{"formula": "CsVI3", "sg": "P63/mmc", "xc": "HSE06+D3", "largest atomic moment [μB]": 2.63, "magnetisation [T]": 0.00, "lead of parallel spins over the best other order [meV per magnetic atom]": -87, "experiment": "ordered moment 1.64 μB (for V, extrapolated to 0 K, by neutron scattering)"}
{"formula": "rhombohedral TiSrO3", "sg": "R-3c, rhombohedral", "xc": "DFT-r2SCAN", "density [g/cm³]": 5.11, "cohesive energy [eV/atom]": 6.45, "experiment": "TiSrO3 (isometric, Pm-3m): density 5.13 g/cm³ (single crystal)"}
{"formula": "monoclinic AlLi3TeO6", "sg": "C2, monoclinic", "xc": "DFT-r2SCAN", "theoretical least direct gap [eV]": 4.49}
{"formula": "UPS", "sg": "P4/nmm", "xc": "DFT-PBEsol", "energy of formation [eV per atom]": -1.19}
{"formula": "cubic GaNaCs2F6", "sg": "Fm-3m, cubic", "xc": "DFT-PBEsol", "volume [Å³ per atom]": 16.2}
{"formula": "triclinic PdSe5", "sg": "P-1, triclinic", "xc": "r2SCAN+rVV10", "theoretical least direct gap [eV]": 0.16}
{"formula": "cubic Co4MgCe", "sg": "F-43m, cubic", "xc": "DFT-PBE", "density [g/cm³]": 7.64, "energy above competing phases [meV/atom]": 7, "cohesive energy [eV/atom]": 4.45, "states at Fermi level [per eV per atom]": 1.46}
{"formula": "Tl2Pt3Se4", "sg": "P2/m", "xc": "r2SCAN+rVV10", "energy of formation [eV per atom]": -0.39}
{"formula": "tetragonal PtRh4NiMg2B2", "sg": "P4/mbm, tetragonal", "xc": "DFT-r2SCAN", "density [g/cm³]": 9.64, "energy above competing phases [meV/atom]": 41, "cohesive energy [eV/atom]": 5.28, "states at Fermi level [per eV per atom]": 0.34}
{"formula": "tetragonal Be2Ir2Ca", "sg": "I4/mmm, tetragonal", "xc": "DFT-r2SCAN", "energy of formation [eV per atom]": -0.52}
{"formula": "cubic Os2MgSi", "sg": "Fm-3m, cubic", "xc": "DFT-PBE", "volume [Å³ per atom]": 13.7}
{"formula": "BaHgS2", "sg": "R-3m", "xc": "r2SCAN+rVV10", "density [g/cm³]": 4.37, "energy above competing phases [meV/atom]": 134, "cohesive energy [eV/atom]": 3.55, "experiment": "BaHgS2 (Pmc21): density 5.92 g/cm³ (measured density)"}